Computed values

1. Sc2NiGe6 in Cmmm, No. 65, compare: mixture: PBEsol band gap calculated with the PBEsol functional 0.00 eV
2. Sc2CuSi in Amm2, No. 38, compare: mixture: PBEsol band gap calculated with the PBEsol functional 0.00 eV
3. Ta20N19 in R-3m, No. 166, compare: mixture: PBEsol band gap calculated with the PBEsol functional 0.00 eV
4. TiMoAl2Si2 in F222, No. 22, compare: mixture: PBEsol band gap calculated with the PBEsol functional 0.00 eV
5. CaMn2O4 in Fdd2, No. 43, compare: structure: PBEsol band gap calculated with the PBEsol functional 1.45 eV
6. Ti2Mo2Mn in R-3m, No. 166, compare: elements: PBEsol band gap calculated with the PBEsol functional 0.00 eV
7. zirconium sesquioxide in P-4m2, No. 115, compare: mixture: PBEsol band gap calculated with the PBEsol functional 0.00 eV
8. copper(I) vanadate in I-42m, No. 121, compare: mixture: PBEsol band gap calculated with the PBEsol functional 0.11 eV; vs observed: optical gap = 1.17 eV (roughly, at an unstated temperature, by diffuse reflectance, on a powder)
9. Nb4MnAlSi2 in I4/mcm, compare: mixture: PBEsol band gap calculated with the PBEsol functional 0.00 eV
10. KLiPt4Al8 in R-3m, compare: mixture: PBEsol band gap calculated with the PBEsol functional 0.00 eV
11. AgVF6 in C2/m, compare: structure: PBEsol band gap calculated with the PBEsol functional 1.06 eV